Compound & Space group & System & Theory & Remark & Result & experimental value \\
\hline
rhombohedral TiNbP$_{2}$ & R3m & on the lattice of ScNbP2 & GGA-PBEsol & - & ρ(300 K) 48.3 uOhm cm & - \\
rhombohedral Sn$_{3}$SbO$_{4}$F$_{3}$ & R3 & - & DFT-LDA & - & computed band gap E$_{g}$ 2.31 eV & - \\
tetragonal AgAu & P4/nmm & - & GGA-PBEsol & - & density of electronic states g(E) within roughly 0.2 eV on either side of the Fermi level 0.294 states/eV per atom; Drude ħω_p (rms average over x, y and z) 8.679 eV; in-plane Drude plasma frequency 8.908 eV; c-axis unscreened plasma energy 8.201 eV; direction-averaged resistivity scaling figure of merit (ρ$_{0λ}$) 8.742 10⁻¹⁶ Ω m²; in-plane ρλ product 8.270 10⁻¹⁶ Ω m² & Au0.5Ag0.5 (alloy, Fm-3m): plasma energy = 9.02 eV (film, Drude term of a Drude plus two-critical-point model) \\
tetragonal FeNi$_{2}$ZnN & P4/mmm & - & SevenNet-l3i5 (machine-learned potential) & - & mean atomic volume 10.5 Å3/atom & - \\
cubic Na$_{2}$BiIO$_{6}$ & Fm$\bar{3}$m & - & GW (G₀W₀@HSE06) & - & computed E$_{g}$^dir 4.427 eV & - \\
hexagonal TaRh$_{3}$ & P6$_{3}$/mmc & - & LAK & - & density of electronic states g(E) within roughly 0.2 eV on either side of the Fermi level 0.712 states/eV per atom & - \\
hexagonal Hf$_{2}$N$_{2}$S & P6$_{3}$/mmc & - & GGA-PBEsol & - & mean atomic volume 13.8 Å3/atom & - \\
monoclinic Sr$_{4}$YSc$_{7}$O$_{16}$ & Pm & at 8 GPa & DFT-LDA & - & computed band gap E$_{g}$ 3.33 eV & - \\
rhombohedral NbIr$_{3}$Si$_{4}$ & R3 & - & r²SCAN & - & lowest zone-center optical phonon frequency (negative if imaginary) 88.06 cm^-1 & - \\
Ta3Ru & Pm-3n & - & r²SCAN & - & computed band gap E$_{g}$ 0.00 eV & - \\
hexagonal WPt$_{5}$ & P$\bar{6}$2m & at 1.5 GPa & GGA-PBEsol & - & mean atomic volume 15.0 Å3/atom & - \\
AlB2-type manganese diboride & - & +1.5% uniaxial strain along [1-100] & r²SCAN & - & unit-cell edge length a 3.037 Å; unit-cell parameter c 3.014 Å; density 5.328 g/cm3; mean distance to the closest neighbouring atom 1.927 Å; distance from boron to the closest atom in its first coordination shell 1.740 Å; maximum first-shell B–neighbour separation r$_{max}$ 1.757 Å & unstrained MnB2 (hexagonal, P6/mmm): a = 3.009, c = 3.037 Å, density = 5.3 g/cm³ (298 K) \\
tetragonal NaAlHfO$_{4}$ & I$\bar{4}$ & - & HSE & doubtful & harmonic mean of the directional hole effective masses 3.630 m_e & - \\
cubic BaO (barium oxide) & F$\bar{4}$3m & - & GGA-PBEsol & without LO-TO splitting & highest Γ-point phonon frequency 269 cm^-1 & BaO (Fm-3m): highest zone-centre phonon = 146 cm⁻¹ (infrared TO mode) \\
tetragonal K$_{2}$CdSnS$_{4}$ & I$\bar{4}$2m & at 1.5 GPa & r²SCAN & - & mean atomic volume 24.4 Å3/atom & - \\
rhombohedral Zr$_{3}$O & R$\bar{3}$c & - & GGA-PBEsol & doubtful & ρ$_{ab}$ (phonon-limited, 300 K) 79.39 uOhm cm; e-ph resistivity at 300 K (I ∥ c) 36.30 uOhm cm; electron-phonon coupling constant λ 0.220; electronic mean free path at T = 300 K 5.849 nm & - \\
In2GaAlP4 & Pm & - & PET-OMat-S (machine-learned potential) & - & mean atomic volume 23.6 Å3/atom & - \\
tetragonal Ba$_{4}$Hf$_{3}$O$_{10}$ & I4/mmm & - & MACE-MPA-0+D3(BJ) (machine-learned potential) & without LO-TO splitting & highest Γ-point phonon frequency 721 cm^-1 & - \\
rhombohedral Ga$_{4}$AlAs$_{3}$Sb$_{2}$ & R3m & - & PET-MAD-S 1.6 (machine-learned potential) & without LO-TO splitting & highest Γ-point phonon frequency 371 cm^-1 & - \\
trigonal PbSi$_{5}$C$_{6}$ & P31m & - & r²SCAN & - & density 5.099 g/cm3; mean distance to the closest neighbouring atom 1.912 Å; unit-cell edge length a 5.500 Å; unit-cell parameter c 5.217 Å; mean Pb-site bond distance (CN = 4) 2.228 Å & - \\
hexagonal V$_{3}$Ag$_{4}$ & P6/mmm & on the lattice of V3Pd4 & HISS & - & density of electronic states g(E) within roughly 0.2 eV on either side of the Fermi level 0.393 states/eV per atom & - \\
rhombohedral C$_{3}$Si$_{4}$Ge$_{7}$ & R3m & - & PET-MAD-S 1.6 (machine-learned potential) & - & lowest zone-center optical phonon frequency (negative if imaginary) 45.24 cm^-1 & - \\
cubic diamond (carbon) & - & +1.2% uniaxial strain along [111] & r²SCAN & - & unit-cell edge length a 3.573 Å; density 3.497 g/cm3; mean distance to the closest neighbouring atom 1.543 Å; distance from carbon to the closest atom in its first coordination shell 1.543 Å; maximum first-shell C–neighbour separation r$_{max}$ 1.560 Å; mean lateral strain ε$_{lat}$ -0.053 % & unstrained C (diamond (bort), Fd-3m): density = 3.5 g/cm³; unstrained C (diamond, Fd-3m): a = 3.56 Å (298 K) \\
tetragonal RuAl$_{3}$ & P4$_{2}$/mnm & - & GGA-PBEsol & - & highest zone-center phonon frequency of the computed cell 436.8 cm^-1 & - \\